Simulation summary

Within r2SCAN meta-GGA, Ca₂Pt₂Ge(101) in #15 is found to have an E_vac − EF of 3.28 eV. In the lab, SrGd2O4 (Pnma) shows a volume of 15.12 Å³/atom (diffraction). SrGd₂O₄ in #62 was studied in r2SCAN meta-GGA, where its atomic volume equals 15.1 Å^3/atom. MgB₉N in #166 was studied in r2SCAN meta-GGA, where its elastic shear modulus equals 179 GPa and its Young's modulus equals 421 GPa. LaBi3Ni4O12 in P1 was studied in r²SCANh, where its E_form equals -1.50 eV atom⁻¹.